Calculated properties

| Formula | Space group | System | Functional | Remark | Result | experiment |
|---|---|---|---|---|---|---|
| α-cristobalite silica | - | +1.2% [100] uniaxial strain | DFT (PBEsol) | - | direction-averaged hole mass m_h (harmonic mean) 1.739 m_0; strain energy 0.069 meV/atom; applied uniaxial stress (σ > 0 for tension) 0.542 GPa | - |
| RbO4Cl | F-43m | +2.4% biaxial strain in the (001) plane, other dimensions held | mBJ | doubtful | direction-averaged hole mass m_h (harmonic mean) 6.512 m_0 | - |
| TiSnS2Se2 | Cm, No. 8 | -3.6% [100] uniaxial strain | DFT (PBE) | - | strain energy 4.893 meV/atom; applied uniaxial stress (σ > 0 for tension) -1.705 GPa | - |
| Al3PAs2 | P3m1 | +1.5% biaxial strain in the (11-20) plane | revTPSS | doubtful | CBM effective mass 0.32 m_0 | - |
| HgP2 | P21/c | - | DFT (PBE) | - | formation energy from the elements 0.0 eV/atom | - |
| In4GaSb5 | Imm2, No. 44 | +1.2% [001] uniaxial strain | r2SCAN meta-GGA | - | lattice constant a 4.559 Å; lattice parameter b 22.81 Å; length of lattice vector c 6.546 Å; mass per unit volume 5.551 g/cm³; mean nearest-neighbor separation 2.772 Å; shortest Ga–neighbor distance in the first coordination shell 2.671 Å | - |
| InGaAl2Sb4 | P-4m2, No. 115 | - | PET-OMAD-S+D3(BJ) (machine-learned potential) | without LO-TO splitting | ω_max(Γ) 332 cm^-1 | - |
| InSbSe3 | R3m, No. 160 | (0001) biaxial strain, ε = +1.5% | MACE-MPA-0+D3(BJ) (machine-learned potential) | - | volume per atom 26 Å3/atom | - |
| EuBaHfTiO6 | F-43m, No. 216 | (001) biaxial strain, ε = -3% | DFT (PBE) | - | volume per atom 13 Å3/atom | - |
| Au (gold) | - | - | DFT (PBE) | - | volume per atom 18 Å3/atom | volume 16.88 Å³/atom (293 K, diffraction) |
| PdTe2 (palladium ditelluride) | Pa-3, No. 205 | at p = 1 GPa | MACE-MPA-0 (machine-learned potential) | - | volume per atom 25 Å3/atom | PdTe2 (P-3m1) at ambient pressure: volume 23.90 Å³/atom (113 K, diffraction) |
| PdCd | P-6m2 | on the lattice of AgCd | r2SCAN meta-GGA | - | density of states within about 0.2 eV of the Fermi energy 0.436 states/eV per atom; mean Fermi velocity ⟨v_F⟩ 7.698 10⁵ m/s; modulus of rigidity (Hill average) 23.03 GPa; aggregate Young's modulus Y (VRH) 62.13 GPa; C11 91.89 GPa; C12 50.55 GPa | - |
| BaHfTi2O7 | Imma, No. 74 | - | DFT (PBEsol) | - | formation energy from the elements -3.1 eV/atom | - |
| Li3SrAlTe4 | P-43m, No. 215 | - | PBE0 | - | calculated energy gap 2.9 eV | - |
| Ti2Ta2Ru5Al | Amm2 | -2% uniaxial strain along [001] | DFT (PBEsol) | - | strain energy 5.303 meV/atom; applied uniaxial stress (σ > 0 for tension) -5.699 GPa | - |
| ZnBi2SiO6 | R3, No. 146 | - | DFT (PBE) | - | formation energy from the elements -1.6 eV/atom | - |
| LiVTe2 | R-3m, No. 166 | - | r2SCAN meta-GGA | - | net magnetic moment μ 0.5 μB/atom | - |
| Sc4InN5 | I4/m, No. 87 | (001) biaxial strain, ε = +2% | DFT (PBEsol) | - | calculated energy gap 1.0 eV | - |
| LiAgH3 | R3c, No. 161 | - | PET-MAD-S 1.6 (machine-learned potential) | - | modulus of rigidity (Hill average) 23.45 GPa; aggregate Young's modulus Y (VRH) 60.51 GPa; C11 80.35 GPa; C12 34.31 GPa; C13 33.87 GPa; C33 69.10 GPa | - |
| Mg4CaO5 | Immm, No. 71 | - | DFT (PBE) | - | CBM effective mass 0.36 m_0 | - |
| Ge2PBr | - | ultrathin sheet, uniaxial ε = -1.2% along the shortest lattice translation | HSE06@PBE | - | calculated smallest direct gap 1.926 eV | - |
| TaPtAl2 | Pmc21 | - | DFT (PBEsol) | - | density of states within about 0.2 eV of the Fermi energy 0.501 states/eV per atom | - |
| ZrSiS (zirconium silicon sulfide) | P4/nmm, No. 129 | (110) biaxial strain, ε = +0.8% | DFT (PBEsol) | without LO-TO splitting | ω_max(Γ) 376 cm^-1 | unstrained ZrSiS (tetragonal PbFCl-type, P4/nmm): highest zone-centre phonon 347 cm⁻¹ (single crystal, 300 K, Raman spectroscopy) |
| In2GaP2Bi | P3m1, No. 156 | - | DFT-LDA | - | K_0 61 GPa | - |
| NaLa4FeO8 | Cmmm | - | PBE+U | - | lattice constant a 5.651 Å; lattice parameter b 12.52 Å; length of lattice vector c 5.693 Å | - |
| cubic cesium lead bromide | Pm-3m, No. 221 | - | GW (G0W0@PBE) | - | calculated energy gap 2.6 eV | - |
| HfMo3N4 | Cmmm, No. 65 | - | vdW-DF-C09 | - | min. optical phonon freq. at Γ (imag. as negative) -291.4 cm^-1 | - |
| MoP (molybdenum phosphide) | I41md, No. 109 | - | PET-OMAD-S (machine-learned potential) | - | volume per atom 14 Å3/atom | MoP (P-6m2): volume 14.35 Å³/atom (diffraction) |
| HfTi2Nb2N5 | R3m, No. 160 | - | RPBE | - | calculated energy gap 0.0 eV | - |
| In2AsSb | P4/mmm, No. 123 | - | DFT (PBEsol) | - | formation energy from the elements 0.0 eV/atom | - |
| W7Mo | Pm-3 | - | PET-MAD-S 1.6 (machine-learned potential) | - | formation energy from the elements 0.1 eV/atom | - |
| Ge5Si | P3m1, No. 156 | at p = 1 GPa | Tersoff (force field) | - | min. optical phonon freq. at Γ (imag. as negative) 94.09 cm^-1 | - |